Sc-Au-Pd compound ScAuPd (P4/mmm) | PBEsol | bulk modulus 141 GPa
V-Sn-Pb compound V₆SnPb (Pm3̄), cell parameters taken from V₆AlSn | r2SCAN | bulk modulus 221 GPa
LuMoO4 (C2/c) | PET-OMat-S (machine-learned potential) | bulk modulus 158 GPa
Ni2GaSnAl (P21/m) | PBEsol | bulk modulus 130 GPa
CaZn3In (I4mm) | MACE-MPA-0 (machine-learned potential) | bulk modulus 44 GPa
W-Pd-Ni compound WPd₂Ni₂ (C2/m) | MACE-MPA-0 (machine-learned potential) | bulk modulus 212 GPa
Zr-Co-Ni-Cu compound ZrCoNiCu (Pmmm) | HSE06 | bulk modulus 174 GPa
Nb-Mn compound Nb₅Mn₃ (P4/mmm) | PET-OMat-S (machine-learned potential) | bulk modulus 189 GPa
Pd5Ag2Se (I4mm), on the lattice of Pd5Ag2Te | PBEsol | bulk modulus 124 GPa
Mn-Mo-Pt-Ni compound Mn₂Mo₃Pt₂Ni₃ (P4/mmm) | PBEsol | bulk modulus 216 GPa
Cd2Hg2SSe3 (R3m) | Stillinger-Weber (force field) | bulk modulus 54 GPa
BaCa₃Mg₄Bi₄H₄ (I4mm) | PET-OMAD-S (machine-learned potential) | bulk modulus 36 GPa
calcium yttrium telluride Ca₂YTe₃ (P3̄m1) | HSE06 | bulk modulus 47 GPa
Ag2AlGaS4 (I-42m) | MACE-MPA-0 (machine-learned potential) | bulk modulus 61 GPa
PdNiCu3 (C2/c) | MACE-MPA-0 (machine-learned potential) | bulk modulus 150 GPa
distrontium iridium tetroxide (P2/m) | SevenNet-0 (machine-learned potential) | bulk modulus 75 GPa [measured: Sr2IrO4 (I41/acd): bulk modulus = 162 GPa (20 K, synchrotron powder XRD in a diamond anvil cell with helium)]
HfZrFe4 (P-3m1) | MACE-MPA-0 (machine-learned potential) | bulk modulus 157 GPa
Au₄Hf₂Se₅S (Pm) | PET-OMat-S (machine-learned potential) | bulk modulus 18 GPa
TaVB4 (Pmma) | HSE06 | bulk modulus 316 GPa
Mg₄ZnSeTe₄ (Cm) | r2SCAN | bulk modulus 42 GPa
copper bismuth oxide CuBiO₂ (P2₁/m) | rev-vdW-DF2 | bulk modulus 51 GPa
RaP₂O₆ (P3̄1m), cell parameters taken from RaAs₂O₆ | PET-MAD-S 1.6 (machine-learned potential) | bulk modulus 74 GPa
Fe-Pt-Pd-Ni compound Fe₂PtPdNi₂ (P4/mmm) | HSE06 (remark: doubtful: it relaxed to a cell whose proportions differ from the given one's by over 8%) | bulk modulus 179 GPa
Sr-Cd-Al compound SrCd₃Al₂ (P6/mmm) | r2SCAN | bulk modulus 49 GPa
PbClI (P4/nmm) | rev-vdW-DF2 | bulk modulus 36 GPa
La-Li compound LaLi₅ (F4̄3m) | PBEsol | bulk modulus 18 GPa
Zn₂HgS₂Te (Cm) | PBEsol | bulk modulus 62 GPa
Fr4HgP2 (R-3m) | PBEsol | bulk modulus 14 GPa
magnesium mercury tin phosphide MgHgSn₂P₄ (I4̄) | r2SCAN | bulk modulus 65 GPa
Sc₂TeSe (P4/mmm) | LDA | bulk modulus 85 GPa
indium gallium aluminum antimonide InGa₃Al₃Sb₇ (R3m) | PET-OMAD-S (machine-learned potential) | bulk modulus 47 GPa
CsIH6 (R-3m) | PET-MAD-S 1.6 (machine-learned potential) | bulk modulus 5 GPa